Simulation summary

Calculations on KCrSe2 in R-3m (at 300 K) with DFT-r2SCAN yield a lattice thermal conductivity (a) of 7.8 W/(m K), a lattice thermal conductivity (b) of 7.8 W/(m K) and a lattice thermal conductivity (c) of 4.1 W/(m K).
Calculations on A-type Eu₂O₃ in P3̄m1 (temperature: 300 K) with DFT-r2SCAN yield a lattice thermal conductivity (a) of 6.7 W/(m K), a lattice thermal conductivity (b) of 6.7 W/(m K) and a lattice thermal conductivity (c) of 6.4 W/(m K). In the lab, Eu2O3 (Ia-3) shows a thermal conductivity of 3.42 W/(m K) (298 K) and a thermal conductivity of 2.2 W/(m K) (298 K).
Calculations on Co(SO4)F in P-1 (at 600 K) with r2SCAN+U yield a lattice thermal conductivity of 1.8 W/(m K), an isotopically pure lattice thermal conductivity of 1.8 W/(m K), a lattice thermal conductivity in 100 nm grains of 1.7 W/(m K), a lattice thermal diffusivity of 0.60 mm²/s, an isochoric heat capacity of 3.01 MJ/(m³ K) and a heat capacity weighted anharmonic linewidth percent of frequency of 6.9.
Calculations on TeO₂ in C2/c (temperature: 600 K) with r2SCAN+rVV10 yield a lattice thermal conductivity (a) of 2.5 W/(m K), a lattice thermal conductivity (b) of 1.3 W/(m K) and a lattice thermal conductivity (c) of 5.4 W/(m K).
Calculations on VFeRuAl in F4̄3m (temperature: 600 K) with DFT-r2SCAN yield a lattice thermal conductivity of 20 W/(m K), an isotopically pure lattice thermal conductivity of 21 W/(m K), a lattice thermal conductivity in 100 nm grains of 14 W/(m K), a lattice thermal diffusivity of 6.2 mm²/s, an isochoric heat capacity of 3.23 MJ/(m³ K) and a heat capacity weighted anharmonic linewidth percent of frequency of 0.63.
Calculations on ZnInON in Pca21 (at 300 K) with DFT-r2SCAN yield a lattice thermal conductivity of 25 W/(m K), an isotopically pure lattice thermal conductivity of 26 W/(m K), a lattice thermal conductivity in 100 nm grains of 12 W/(m K), a lattice thermal diffusivity of 10 mm²/s, an isochoric heat capacity of 2.41 MJ/(m³ K) and a heat capacity weighted anharmonic linewidth percent of frequency of 0.80.
Calculations on BaGe2 in Pnma (at 300 K) with DFT-r2SCAN yield a lattice thermal conductivity (a) of 0.92 W/(m K), a lattice thermal conductivity (b) of 1.2 W/(m K) and a lattice thermal conductivity (c) of 1.1 W/(m K).
With DFT-r2SCAN, we obtain for In₂IrO₆ in Pnnm (temperature: 300 K) a lattice thermal conductivity (a) of 4.3 W/(m K), a lattice thermal conductivity (b) of 7.5 W/(m K) and a lattice thermal conductivity (c) of 6.2 W/(m K).
With r2SCAN+rVV10, we obtain for Ba3SiO in Pnma (at 300 K) a lattice thermal conductivity (a) of 1.4 W/(m K), a lattice thermal conductivity (b) of 1.5 W/(m K) and a lattice thermal conductivity (c) of 1.6 W/(m K). Experiment gives it a thermal conductivity of 1 W/(m K) (polycrystal, 87% dense, 300 K, less the electrons' part, laser flash).
With DFT-r2SCAN, we obtain for Sr₄OF₆ in P4₂/nmc (temperature: 300 K) a lattice thermal conductivity (a) of 5.3 W/(m K), a lattice thermal conductivity (b) of 5.3 W/(m K) and a lattice thermal conductivity (c) of 4.9 W/(m K).
With DFT-r2SCAN, we obtain for Ba₂GaNbO₆ in Fm3̄m (temperature: 300 K) a lattice thermal conductivity of 7.2 W/(m K), an isotopically pure lattice thermal conductivity of 7.3 W/(m K), a lattice thermal conductivity in 100 nm grains of 5.0 W/(m K), a lattice thermal diffusivity of 2.8 mm²/s, an isochoric heat capacity of 2.58 MJ/(m³ K) and a heat capacity weighted anharmonic linewidth percent of frequency of 2.5.
With DFT-r2SCAN, we obtain for Sr₂BiRuO₆ in P2₁/c (temperature: 300 K) a lattice thermal conductivity of 1.4 W/(m K), an isotopically pure lattice thermal conductivity of 1.4 W/(m K), a lattice thermal conductivity in 100 nm grains of 1.3 W/(m K), a lattice thermal diffusivity of 0.57 mm²/s, an isochoric heat capacity of 2.47 MJ/(m³ K) and a heat capacity weighted anharmonic linewidth percent of frequency of 6.5.